Q: What does DFT (PBEsol) give for B1 zinc monoxide (under biaxial strain of +1.5% in the (110) plane)?
A: The average volume per atom is 9.9 A^3/atom.
In the lab, unstrained ZnO (P63mc) shows a volume of 11.90 Å³/atom (298 K, diffraction).

Q: What does r2SCAN+D3(BJ) give for 3R-tantalum disulphide (R3m)?
A: The average volume per atom is 19.4 A^3/atom.
In the lab, TaS2 (Fmm2) shows a volume of 35.06 Å³/atom (diffraction).

Task: estimate the hybrid DFT (HSE06) result for ScAlTa2O8 (Cmmm).
Answer: average volume per atom 11.1 A^3/atom

Task: estimate the DFT (r2SCAN) result for indium gallium aluminum nitride (InGaAl₃N₅) (No. 160).
Answer: average volume per atom 11.6 A^3/atom

Task: estimate the PET-OMat-S (machine-learned potential) result for LaAu3Ge (Cm).
Answer: average volume per atom 21.9 A^3/atom

Q: What does DFT (PBEsol) give for SnZnLi$_2$SeTe$_3$ (Cm)?
A: The average volume per atom is 28.6 A^3/atom.

Q: What does hybrid DFT (HSE06) give for chalcopyrite silver gallium diselenide (I-42d) (under an applied pressure of 3 GPa)?
A: The average volume per atom is 23.9 A^3/atom.
Measurements on AgGaSe2 (I-42d) at ambient pressure find a volume of 24.42 Å³/atom (diffraction).

Q: What does DFT-LDA give for Cr$_2$Pt intermetallic (Fd-3m)?
A: The average volume per atom is 12.1 A^3/atom.

Q: What does DFT (r2SCAN) give for lanthanum orthochromite (R-3c) (remark: not the ground state)?
A: The average volume per atom is 11.8 A^3/atom.
In experiments on LaCrO3 (R-3c), the volume is 11.79 Å³/atom (diffraction).

Q: What does SevenNet-l3i5 (machine-learned potential) give for AuGeAs (C2)?
A: The average volume per atom is 22.7 A^3/atom.

Q: What does DFT-LDA give for copper (uniaxial strain ∥ [110]: -1%)?
A: The average volume per atom is 10.8 A^3/atom.
Experiment gives unstrained Cu (Fm-3m) a volume of 11.83 Å³/atom (diffraction).

Q: What does TM give for HfTeH$_2$ (R3m)?
A: The average volume per atom is 13.4 A^3/atom.

Q: What does HSEsol give for MoPt2-type Pt$_2$V?
A: The average volume per atom is 13.9 A^3/atom.
Measurements on it find a volume of 14.39 Å³/atom (diffraction).

Q: What does DFT (r2SCAN) give for the molybdenum cobalt boride Mo$_2$CoB$_2$ (Immm) (under biaxial strain of +0.5% in the (001) plane)?
A: The average volume per atom is 10.2 A^3/atom.

Task: estimate the r2SCAN+SOC result for Ag$_2$In$_3$Al$_3$ intermetallic (R32).
Answer: average volume per atom 20.1 A^3/atom

Q: What does PET-OMat-S (machine-learned potential) give for the lanthanum lutetium cobalt silicide LaLuCo$_2$Si$_2$ (Imma) (uniaxial strain ∥ [100]: +1.2%) (remark: doubtful: it relaxed to a cell whose proportions differ from the given one's by over 8%)?
A: The average volume per atom is 18.3 A^3/atom.

Q: What does DFT-LDA give for η-AuSn4 (Ccce)?
A: The average volume per atom is 24.6 A^3/atom.
Measurements on AuSn4 (Aea2) find a volume of 24.84 Å³/atom (diffraction).

Q: What does DFT-LDA give for the magnesium cadmium telluride Mg$_2$Cd$_3$Te$_5$ (R-3m)?
A: The average volume per atom is 26.4 A^3/atom.

Q: What does optB88-vdW give for SnSiS4 (I-4) (remark: doubtful: it relaxed to a cell whose proportions differ from the given one's by over 8%)?
A: The average volume per atom is 24.9 A^3/atom.

Task: estimate the MACE-MPA-0 (machine-learned potential) result for the beryllium zinc telluride BeZn$_3$Te$_4$ (P-43m) (under biaxial strain of -3% in the (001) plane).
Answer: average volume per atom 27.2 A^3/atom

Task: estimate the hybrid DFT (HSE06) result for Pt$_3$Au intermetallic (P4/mmm).
Answer: average volume per atom 15.7 A^3/atom

Task: estimate the hybrid DFT (HSE06) result for the zirconium cobalt silicide ZrCoSi (P4/nmm).
Answer: average volume per atom 14.7 A^3/atom

Q: What does DFT (PBEsol) give for the palladium nickel germanide PdNiGe (P4/nmm) (uniaxial strain ∥ [001]: +1%)?
A: The average volume per atom is 13.3 A^3/atom.

Q: What does GFN1-xTB (tight binding) give for 3C-germanium carbide?
A: The average volume per atom is 12.4 A^3/atom.

Q: What does EAM (force field) give for WFe$_2$Ni intermetallic (P4/mmm) (under an applied pressure of 5 GPa) (remark: doubtful: it relaxed to a cell whose proportions differ from the given one's by over 8%)?
A: The average volume per atom is 11.7 A^3/atom.

Q: What does DFT (PBEsol) give for Au$_3$Na$_3$H$_4$F$_2$ (Cm)?
A: The average volume per atom is 14.8 A^3/atom.

Q: What does r2SCAN+D3(BJ) give for orthorhombic antimony(III) selenide?
A: The average volume per atom is 27.7 A^3/atom.
When it is measured, the volume is 27.09 Å³/atom (diffraction).

Q: What does DFT-LDA give for HfGeTe (P4/nmm)?
A: The average volume per atom is 20.3 A^3/atom.
As measured, HfGeTe (P4/nmm) has a volume of 21.22 Å³/atom (diffraction).

Task: estimate the DFT (PBEsol) result for VNi intermetallic (Pm-3m).
Answer: average volume per atom 11.9 A^3/atom

Task: estimate the DFT-LDA result for TiPt$_2$In intermetallic (P4/mmm) (remark: doubtful: it relaxed to a cell whose proportions differ from the given one's by over 8%).
Answer: average volume per atom 16.4 A^3/atom

Task: estimate the DFT-LDA result for IBr$_3$ (P-1) (under an applied pressure of 1 GPa).
Answer: average volume per atom 29.4 A^3/atom

Q: What does optB88-vdW give for L12 Rh$_3$Ti?
A: The average volume per atom is 14.2 A^3/atom.
In the lab, it shows a volume of 13.96 Å³/atom (diffraction).